| Formula | Space group | Case | observed | Method | Remark | Result |
|---|---|---|---|---|---|---|
| PbC2O4 (lead(II) oxalate) | P-1, #2 | - | - | r2SCAN+rVV10 | - | theoretical VBM–CBM gap 3.03 eV |
| diamond-cubic Ge | Fd-3m | P substituting for Ge, 1 in 32 | - | GGA-PBEsol | - | energy of substitution 0.57 eV |
| MgZn3O4 | P3m1, #156 | Y_Mg, 1 in 4 | - | GGA-PBEsol | - | energy of substitution -0.59 eV |
| TiTaSi2 (11-20) | P-6m2, #187 | 5.8 Å film | - | GGA-PBEsol | - | γ_surf 2.09 J/m² |
| AgO | P21/c | (001) surface, 5.4 Å film | - | r²SCAN | - | γ_surf 0.80 J/m² |
| SnBiSbSe4 | - | Ge_Bi in a sheet, 1 in 4 | - | SCAN | doubtful | workfunction 5.52 eV |
| scheelite-type lead(II) tungstate (001) | - | 9.2 Å film | - | GGA-PBE | - | electron affinity χ 4.01 eV |
| TiMoS4 | P-6m2 | P substituting for S (next to 3 Mo), 1 in 16 | - | DFT-LDA | doubtful: it includes the strain energy of another functional's geometry | energy of substitution 1.79 eV |
| alpha-SnSe | Pnma | - | a = 11.518, b = 4.162, c = 4.444 Å (orthorhombic Pnma layered, 295 K, Pnma setting, X-ray diffraction, on the paper's own axes), density 6.18 g/cm³ (orthorhombic distorted rock salt, 300 K) | rev-vdW-DF2 | - | unit-cell edge length a 11.69 Å; lattice parameter b 4.198 Å; c-axis lattice parameter 4.462 Å; density 5.996 g/cc; mean NN distance 2.780 Å; mean spacing of neighbouring layers 5.845 Å |
| Li2GeO3 | Cmc21 | N substituting for O (4-fold site), 1 in 18 | - | GGA-PBE | - | total spin magnetic moment of the cell 1 Bohr magnetons; highest spin moment of any atom 0.552 Bohr magnetons |
| LaFeSi (100) | P4/nmm, #129 | 6.1 Å film | - | r²SCAN | doubtful | electronic DOS in a window of about ±0.2 eV centered on the Fermi energy 1.109 states/eV per atom |
| SiGe | C2/c | - | - | DFT-LDA | doubtful: it includes the strain energy of another functional's geometry | formation energy per atom 0.01 eV per atom |
| alpha-cristobalite germanium oxide (001) | P41212, #92 | 7.2 Å film | - | GGA-PBEsol | - | electron affinity χ 5.86 eV |
| CoCu (100) | C2/m, #12 | 8.2 Å film | - | GGA-PBE | - | mean NN distance 2.431 Å; film thickness (nucleus to nucleus) 6.324 Å; shortest nearest-neighbor distance 2.378 Å |
| GaTeCl | Pnnm, #58 | nanosheet, 2 layers | - | PBE+D3(BJ) | - | orientationally averaged effective hole mass (harmonic average) 0.282 m_0 |
| YSc2In2N5 (100) | C2/m, #12 | 14.2 Å film | - | GGA-PBE | - | γ_surf 1.99 J/m² |